RhSb (Pnma), axes b < a < c / r²SCAN / unit-cell edge length a 5.993 Å / cell length b 3.886 Å / lattice parameter c 6.401 Å; vs experiment: a = 5.97, b = 3.87, c = 6.34 Å (on the paper's own axes)
polar orthorhombic (Pca21) Hf0.5Zr0.5O2, (011) film at +3% biaxial strain, one quasi-random Hf16Zr16O64 cell / r²SCAN (remark: not checked against measurements) / cell parameter a 5.425 Å / b-axis lattice constant 5.067 Å / lattice constant c 5.114 Å
rutile TiO2 with 1 Al for Ti and 1 interstitial H in 8 formula units, lowest arrangement found, (110) film at +2% biaxial strain, space group P1, the ideal rutile cell's axes a ≤ b / GGA-PBEsol (remark: not checked against measurements) / lattice parameter along the a axis 4.557 Å / b-axis length 4.652 Å / lattice parameter c 2.994 Å / unit-cell volume per formula unit (V/Z) 31.73 Å³ / max. cell-angle deviation from 90° 1.0 °
TiO2 in the anatase structure, (001)-oriented film under +0.5% biaxial strain, space group I41/amd, axes of the ideal anatase cell with a ≤ b / DFT-LDA (remark: not checked against measurements) / lattice parameter along the a axis 3.761 Å / b-axis length 3.761 Å / lattice parameter c 9.388 Å / unit-cell volume per formula unit (V/Z) 33.20 Å³